## pyrite FeS2 in Pa-3
PBE+D3 results
compression modulus: 171 GPa
observed: bulk modulus = 141.2 GPa (X-ray diffraction in diamond-anvil cells)